DFT results

r2SCAN+rVV10 gives Si6C5Sn (space group P3m1) a theoretical band gap of 0.00 eV.

r²SCAN predicts that TaNb3P8 (space group P1) (+3.6% biaxial strain in the (001) plane, other dimensions held) has a mean distance to the nearest neighbour of 2.507 Å, a shortest distance from Nb to its first shell of neighbours of 2.620 Å and a longest distance from Nb to its first shell of neighbours of 3.413 Å.

r²SCAN gives WCoNi2Al4 (space group P4/mmm) a density of states within about 0.2 eV of the Fermi level of 0.360 states/eV per atom, a spin polarisation near the Fermi level of -3.46 % and a largest spin moment on one atom of 1.335 μB.

HSE06 gives BeHg3S4 (space group P-43m) a formation energy of -0.44 eV/atom.

r2SCAN+D3(BJ) predicts that C3H20Cl2N2O5Pt (space group P-1) (at 2 GPa) (remark: without LO-TO splitting) has a highest zone-center phonon frequency of 3778 cm-1.

r2SCAN+rVV10 predicts that Tl2Se5 (space group C2/m) (remark: doubtful: it includes the strain energy of another functional's geometry) has a formation energy of -0.19 eV/atom.

PBEsol gives TaIr2 (space group Cmmm) (-4.5% uniaxial strain along [100]) a density of states within about 0.2 eV of the Fermi level of 0.490 states/eV per atom, an energy relative to the unstrained cell of 32.44 meV/atom and a uniaxial stress, positive in tension of -14.86 GPa.

r²SCAN predicts that Pb2CoTeO6 (space group R-3) has a largest spin moment on one atom of 2.695 μB. As measured, Pb2CoTeO6 (monoclinic ordered double perovskite, P21/c) has an ordered moment of 2.43 μB (for Co, 5 K, neutron powder diffraction).

rev-vdW-DF2 gives KSbI4 (space group C2/m) (+1.5% biaxial strain in the (100) plane) a volume of 43.3 Å³/atom.

PBEsol gives Ni3Au (space group P63/mmc) (on the lattice of Ni3In) a bulk modulus of 173 GPa.

PBEsol gives InAl5N6 (space group P3m1) (-1% biaxial strain in the (0001) plane) a volume of 11.1 Å³/atom.

RS-DDH predicts that C6H10S6 (space group C2) (at 6 GPa) has a theoretical band gap of 2.75 eV.